Simulation summary

When mercury zinc selenide (HgZn2Se3) (C2) is calculated with r2SCAN (remark: without LO-TO splitting), the maximum zone-center phonon frequency (no LO-TO splitting) is 234 cm-1.

We ran r2SCAN on Ge2N2O (Cmc21) (-0.8% biaxial strain in the (001) plane) (remark: without LO-TO splitting) and found that its maximum zone-center phonon frequency (no LO-TO splitting) is 915 cm-1.

When ordered BaMgSe0.5S1.5 (Pmm2) (under uniaxial strain of +1% in the [001] direction) is calculated with PBEsol (remark: without LO-TO splitting), the maximum zone-center phonon frequency (no LO-TO splitting) is 346 cm-1.

We ran r2SCAN on rubidium gold silver selenide (Rb2AuAgSe2) (C2/m) (remark: without LO-TO splitting) and found that its maximum zone-center phonon frequency (no LO-TO splitting) is 255 cm-1.

When Sc6AlN7 (I4/mmm) is calculated with PBEsol (remark: without LO-TO splitting), the maximum zone-center phonon frequency (no LO-TO splitting) is 758 cm-1.

We ran HSE06 on magnesium tin mercury sulfide (MgSnHg2S4) (I-42m) (remark: without LO-TO splitting) and found that its maximum zone-center phonon frequency (no LO-TO splitting) is 320 cm-1.

We ran r2SCAN on Mg2CaBN3 (P6_3/mmc) (biaxial ε∥ = -1%, (0001) plane) (remark: without LO-TO splitting) and found that its maximum zone-center phonon frequency (no LO-TO splitting) is 1796 cm-1.

We ran PBEsol on delafossite AgAlO2 (R-3m) ((10-10)-plane biaxial strain: +2.4%, cell clamped out of plane) (remark: without LO-TO splitting) and found that its maximum zone-center phonon frequency (no LO-TO splitting) is 641 cm-1. As measured, unstrained AgAlO2 (3-layer polytype, R-3m) has a highest zone-centre phonon of 711 cm⁻¹ (powder, Raman).

When ordered Sn0.5Ge0.5 (P-3m1) (at 1 GPa) is calculated with optB88-vdW (remark: without LO-TO splitting), the maximum zone-center phonon frequency (no LO-TO splitting) is 219 cm-1.

When B8 BaO is calculated with r2SCAN (remark: without LO-TO splitting), the maximum zone-center phonon frequency (no LO-TO splitting) is 432 cm-1. Experiment gives BaO (Fm-3m) a highest zone-centre phonon of 146 cm⁻¹ (infrared TO mode).

We ran r2SCAN on rutile GeO2 (remark: without LO-TO splitting) and found that its maximum zone-center phonon frequency (no LO-TO splitting) is 853 cm-1. As measured, it has a highest zone-centre phonon of 870 cm⁻¹ (rutile, single crystal, B2g, Raman).

We ran HSE06 on scandium oxide (Sc6O) (P-31m) (under uniaxial strain of -1.5% in the [0001] direction) (remark: without LO-TO splitting) and found that its maximum zone-center phonon frequency (no LO-TO splitting) is 346 cm-1.

We ran EAM (force field) on TaCu intermetallic (P4/nmm) (remark: doubtful: it relaxed to a cell whose proportions differ from the given one's by over 8%; without LO-TO splitting) and found that its maximum zone-center phonon frequency (no LO-TO splitting) is 203 cm-1.

We ran WC on rubidium lithium yttrium iodide (Rb2LiYI6) (Fm-3m) (remark: without LO-TO splitting) and found that its maximum zone-center phonon frequency (no LO-TO splitting) is 248 cm-1.

We ran EAM (force field) on PtPd6Ag (Fm-3m) (remark: without LO-TO splitting) and found that its maximum zone-center phonon frequency (no LO-TO splitting) is 223 cm-1.

When lutetium gallium aluminum nitride (Lu3GaAlN5) (I4mm) is calculated with r2SCAN (remark: without LO-TO splitting), the maximum zone-center phonon frequency (no LO-TO splitting) is 771 cm-1.

When Sc2RuGa intermetallic (P4/mmm) (at 1.5 GPa) is calculated with r2SCAN (remark: without LO-TO splitting), the maximum zone-center phonon frequency (no LO-TO splitting) is 310 cm-1.

When dehydroxylated pyrophyllite (Al2Si4O11) is calculated with r2SCAN+D3(BJ) (remark: without LO-TO splitting), the maximum zone-center phonon frequency (no LO-TO splitting) is 1141 cm-1.

When CoNiAgAl intermetallic (Pmm2) is calculated with EAM (force field) (remark: without LO-TO splitting), the maximum zone-center phonon frequency (no LO-TO splitting) is 317 cm-1.

When La3Zn2Ga intermetallic (P4/mmm) ((100)-plane biaxial strain: +1.5%, cell clamped out of plane) is calculated with PBEsol (remark: without LO-TO splitting), the maximum zone-center phonon frequency (no LO-TO splitting) is 117 cm-1.

When TiTa4Mo intermetallic (C2/m) (under uniaxial strain of -0.75% in the [100] direction) is calculated with r2SCAN (remark: without LO-TO splitting), the maximum zone-center phonon frequency (no LO-TO splitting) is 242 cm-1.

When FeTaCSe2 (P3m1) is calculated with HSE06+D3(BJ) (remark: without LO-TO splitting), the maximum zone-center phonon frequency (no LO-TO splitting) is 696 cm-1.

When ordered Ga0.5Al0.5P (R-3m) ((0001)-plane biaxial strain: +3%, cell clamped out of plane) is calculated with SOGGA (remark: without LO-TO splitting), the maximum zone-center phonon frequency (no LO-TO splitting) is 446 cm-1.

When cesium aluminum sulfide (CsAlS2) (C2/c) (under uniaxial strain of +1.6% in the [010] direction) is calculated with r2SCAN (remark: without LO-TO splitting), the maximum zone-center phonon frequency (no LO-TO splitting) is 525 cm-1.

We ran r2SCAN on gold gallium telluride (AuGaTe2) (I-42d) (using the AgGaTe2 cell parameters) (remark: without LO-TO splitting) and found that its maximum zone-center phonon frequency (no LO-TO splitting) is 190 cm-1.

We ran r2SCAN on CrB-type VB (under uniaxial strain of -0.8% in the [010] direction) (remark: without LO-TO splitting) and found that its maximum zone-center phonon frequency (no LO-TO splitting) is 791 cm-1.

When Hf2GaBi3 intermetallic (P-4m2) (biaxial ε∥ = -1.5%, (001) plane) is calculated with PET-MAD-S 1.6 (machine-learned potential) (remark: without LO-TO splitting), the maximum zone-center phonon frequency (no LO-TO splitting) is 176 cm-1.

When ScN (P-6m2) is calculated with LDA (remark: without LO-TO splitting), the maximum zone-center phonon frequency (no LO-TO splitting) is 346 cm-1. Measurements on ScN (Fm-3m) find a highest zone-centre phonon of 340.7 cm⁻¹ (film, spectroscopic ellipsometry).

We ran PBEsol on Pd2AuIn intermetallic (P4/mmm) (remark: without LO-TO splitting) and found that its maximum zone-center phonon frequency (no LO-TO splitting) is 187 cm-1.

When K3RbAu2Sb2 (Pm) is calculated with MACE-MPA-0 (machine-learned potential) (remark: without LO-TO splitting), the maximum zone-center phonon frequency (no LO-TO splitting) is 177 cm-1.

When Zn3PI3 (Pm) (under uniaxial strain of -2.4% in the [100] direction) is calculated with r2SCAN (remark: without LO-TO splitting), the maximum zone-center phonon frequency (no LO-TO splitting) is 383 cm-1.

When tungsten molybdenum silicide (W2MoSi) (Ama2) is calculated with PET-MAD-S 1.6 (machine-learned potential) (remark: without LO-TO splitting), the maximum zone-center phonon frequency (no LO-TO splitting) is 324 cm-1.